[HSE06@PBE] monoclinic AsPTe₃ in C2/m, sheet, 1 layer: theoretical minimum direct band gap = 1.073 eV
[HSE] half-Heusler ScAuSn in F-43m, (110) surface, 4.6 Å film: theoretical minimum direct band gap = 0.849 eV
[DFT-LDA] GeSb2Se4 in R3m, sheet, 1 layer (remark: doubtful: the gap is so narrow that the bands may be crossed or inverted): theoretical minimum direct band gap = 0.386 eV
[HSE06@PBE] orthorhombic tantalum pentoxide (Ta₂O₅) in Cmmm: theoretical minimum direct band gap = 4.502 eV; vs observed: Ta2O5 (Amm2): band gap 4.0 eV (powder, diffuse reflectance)